Compound & Space group & Method & Result & lab value \\
\hline
tetragonal spinel Cu$_2$GeO$_4$ & - & r²SCAN & ρ$_{calc}$ 5.79 g/cm3; energy above the lowest-energy combination of other phases 42 meV per atom; cohesive energy 4.47 eV/atom & - \\
monoclinic V$_2$CaO$_6$ & C2/m & r²SCAN & incompressibility 34 GPa & bulk modulus 49.1 GPa (powder, high-pressure synchrotron X-ray diffraction) \\